First-principles data

Within DFT (PBEsol), Ba2ZrSnO6 (space group P4/mmm) is found to have an enthalpy of formation of -2.90 eV atom⁻¹.
Within HSE06@PBE, HfZrSn2S8 (space group P3m1) (+1.6% biaxial strain in the (0001) plane) is found to have a calculated band-gap energy of 1.89 eV.
GeSnO4 (space group P63mc, hexagonal) was studied in DFT (PBEsol), where its cell volume per atom equals 24.6 A^3/atom.
Within PW91, diamond cubic elemental silicon is found to have a total energy per atom referenced to the hexagonal diamond (lonsdaleite) phase of -11.74 meV per atom.
K2Ca2AsBi (space group P4mm, tetragonal) was studied in DFT-LDA, where its stiffness matrix element C33 equals 37.46 GPa, its stiffness matrix element C44 equals 6.41 GPa, its ν_H equals 0.291, its polycrystalline longitudinal sound velocity equals 3.191 km s⁻¹, its shear sound speed (polycrystalline) equals 1.731 km s⁻¹ and its Debye temperature from elastic constants equals 176.7 K.
Hg2PCl (space group R3m) was studied in DFT (PBE), where its near-Fermi-level density of states (DOS, window half-width ≈ 0.2 eV) equals 0.153 states/eV per atom and its average electron speed at the Fermi level equals 3.334 10⁵ m/s.
Within PET-OMat-S (machine-learned potential), Zr2Nb3C2N3 (space group R3m, rhombohedral) is found to have a bulk modulus B_0 of 254 GPa.
Within DFT-LDA, TiPtSi2 (space group Pmmm, orthorhombic) is found to have a near-Fermi-level density of states (DOS, window half-width ≈ 0.2 eV) of 0.546 states/eV per atom and an average electron speed at the Fermi level of 4.437 10⁵ m/s.
KLaNbRuO6 (space group F-43m) (+3% uniaxial strain along [111]) was studied in r2SCAN meta-GGA (remark: doubtful), where its spin polarisation of the electronic states near the Fermi level equals -99.41 %.
Within SevenNet-0+D3(BJ) (machine-learned potential), sodium biselenate (NaHSeO4) (space group P21/c, monoclinic) (-1.2% uniaxial strain along [001]) is found to have a strain energy E_s of 0.186 meV per atom and a uniaxial stress σ (positive in tension) of -0.375 GPa.
Within DFT (PBEsol), zinc aluminate (ZnAl2O4) (space group Fd-3m, cubic) (on the lattice of ZnGa2O4) is found to have a mean NN distance of 1.976 angstrom and an average of the 6 shortest interatomic distances from the Al site of 1.969 angstrom.
La2ZnTi3O10 (space group I-4m2) (at 8 GPa) was studied in DFT (PBE), where its volume change equals -5.507 %.
Within DFT (PBE), Mn3PdNi4 (space group Cmmm, orthorhombic) is found to have an enthalpy of formation of -0.07 eV atom⁻¹.
Within DFT (PBEsol), NbVW2 (space group Cm) is found to have a cell volume per atom of 15.5 A^3/atom.
Within DFT (PBEsol), SrCaTiMnO6 (space group Pmmm, orthorhombic) (+1.5% biaxial strain in the (001) plane, other dimensions held) is found to have a maximum local spin moment of 2.323 μ_B, a strain energy E_s of 6.604 meV per atom and a mean in-plane normal stress in the tension-positive convention of 6.301 GPa.
matlockite-type BaFI (space group P4/nmm, tetragonal) (+0.8% uniaxial strain along [100]) was studied in mBJ (remark: doubtful), where its harmonic mean of the directional hole effective masses equals 1.221 m_e.
NaCl-type yttrium monoselenide (-3% biaxial strain in the (001) plane) was studied in r²SCAN+rVV10, where its near-Fermi-level density of states (DOS, window half-width ≈ 0.2 eV) equals 0.447 states/eV per atom, its average electron speed at the Fermi level equals 9.000 10⁵ m/s, its strain energy E_s equals 34.39 meV per atom and its mean in-plane normal stress in the tension-positive convention equals -8.477 GPa.
SnGe3 (space group P63mc, hexagonal) was studied in DFT (PBEsol), where its lowest Γ-point phonon frequency excluding acoustic modes (imaginary reported as negative) equals 37.67 cm⁻¹.
SnSiO4 (space group C2, monoclinic) (-1.5% biaxial strain in the (100) plane) was studied in DFT (PBE), where its cell volume per atom equals 18.3 A^3/atom.
Measurements on unstrained CeO2 (Fm-3m) find a band gap of 3.2 eV (approximate value). fluorite cerium(IV) oxide (+3% uniaxial strain along [111]) was studied in HSE06 hybrid DFT, where its calculated band-gap energy equals 3.44 eV.
Rb2KAsF6 (space group Fm-3m, cubic) was studied in DFT (PBEsol), where its cell volume per atom equals 18.7 A^3/atom.
SnSi2O6 (space group C222) was studied in DFT (PBE), where its effective mass of electrons equals 0.62 m_e.
FeTi2S2Se2 (space group C2/m, monoclinic) (at 20 GPa) was studied in r²SCAN+rVV10, where its calculated band-gap energy equals 0.00 eV.
Within DFT (PBEsol), Ba2HfZrO6 (space group P4/mmm, tetragonal) (at 4.5 GPa) is found to have a static dielectric constant ε_0 of 47.2.
Al5B2P7 (space group R3m, rhombohedral) was studied in r2SCAN meta-GGA, where its calculated lowest direct bandgap equals 1.485 eV.
In the lab, In0.75Ga0.25As (alloy, F-43m) at ambient pressure shows a band gap of 0.57 eV (12 K, band-to-band photoluminescence peak). Within PBEsol0, In3GaAs4 (space group Amm2, orthorhombic) (at 8 GPa) is found to have a calculated band-gap energy of 1.46 eV.
hcp nickel (space group P63/mmc, hexagonal) (spins alternating (11-20) planes) was studied in DFT (PBE) (remark: doubtful: the average over energy may be far from the value at the Fermi level itself, and can even change the other way), where its near-Fermi-level density of states (DOS, window half-width ≈ 0.4 eV) equals 2.253 states/eV per atom.
Rb3Ni2ZnF9 (space group P4/mmm, tetragonal) was studied in PBE+U, where its cell length a equals 4.150 angstrom and its cell parameter along the c axis equals 12.46 angstrom.
Within r2SCAN meta-GGA, Sr2BiNbO6 (space group I4/m, tetragonal) is found to have a calculated band-gap energy of 2.46 eV.
SnPtS4 (space group P-3m1) (+1% biaxial strain in the (0001) plane) was studied in PET-OMAD-S+D3(BJ) (machine-learned potential) (remark: doubtful: it relaxed to a cell whose proportions differ from the given one's by over 8%), where its strain energy E_s equals 1.658 meV per atom and its mean in-plane normal stress in the tension-positive convention equals 1.466 GPa.
ScInAl2N4 (space group P4/mmm, tetragonal) was studied in DFT (PBEsol), where its bulk modulus B_0 equals 220 GPa.
Within PBEsol+D3(BJ), a sheet of BiSb3Te6 (+1.5% biaxial strain in its plane) is found to have a calculated lowest direct bandgap of 0.911 eV.